r2SCAN meta-GGA gives cubic Zr₃SiO₈ [P-43m] a lattice constant a of 5.031 Å, a density of 5.604 g/cm³, a mean distance to the nearest neighbour of 1.904 Å and a mean distance from Zr to its 4 nearest neighbours of 2.069 Å.
DFT (PBEsol) gives tin-site cadmium (5-fold site) in tetragonal Sn₅Na [P-42₁m] (10% Cd doping) a lattice constant a of 6.315 Å, a lattice constant c of 8.482 Å, a mean distance from the doped site to its 5 nearest neighbours of 2.906 Å and a change in volume per atom of -2.776 %.
DFT (PBE) predicts that monoclinic GeSiN₂O [P2₁] has a lattice constant a of 5.411 Å, a lattice constant b of 5.029 Å, a lattice constant c of 5.428 Å, a density of 3.641 g/cm³, a mean distance to the nearest neighbour of 1.707 Å and a β of the conventional cell of 116.7 °.
DFT (PBEsol) predicts that arsenic-site sulfur in orthorhombic Ga₃As₂Sb [Imm2] (10% S doping) has a lattice constant a of 4.146 Å, a lattice constant b of 12.37 Å, a lattice constant c of 5.822 Å, a mean distance from the doped site to its 4 nearest neighbours of 2.490 Å and a change in volume per atom of 0.469 %.
DFT (PBEsol) gives sulfur-site iodine (site 2 of 3) in monoclinic ordered ZnS₀.₆Se₀.₄ [Cm] (1 in every 9 substituted) a lattice constant a of 6.793 Å, a lattice constant b of 3.922 Å, a lattice constant c of 16.21 Å, a mean distance from the doped site to its 4 nearest neighbours of 2.782 Å and a change in volume per atom of 4.675 %.
DFT (PBE) gives scheelite-type yttrium orthovanadate [I4₁/a] a lattice constant a of 5.066 Å, a lattice constant c of 11.30 Å, a density of 4.668 g/cm³, a mean distance to the nearest neighbour of 1.843 Å and a mean distance from Y to its 8 nearest neighbours of 2.385 Å. Experimentally, it has a = 5.04, c = 11.24 Å (powder, X-ray diffraction). Experimentally, YVO4 (I41/amd) has a density of 4.22 g/cm³ (298 K).
DFT (PBE) predicts that Mn substituting for Ti in TiAu4 [C2/m] (1 in 6) has a lattice constant a of 9.290 Å, a lattice constant b of 4.018 Å, a lattice constant c of 6.569 Å, a mean distance from the doped site to its 12 nearest neighbours of 2.898 Å and a change in volume per atom of -0.084 %.
DFT (PBEsol) gives B substituting for C (next to 4 Nb and 2 Ta) in Ta2NbC3 [I4/mmm] (1 in 15) a lattice constant a of 3.146 Å, a lattice constant c of 13.38 Å, a mean distance from the doped site to its 6 nearest neighbours of 2.235 Å and a change in volume per atom of 0.518 %.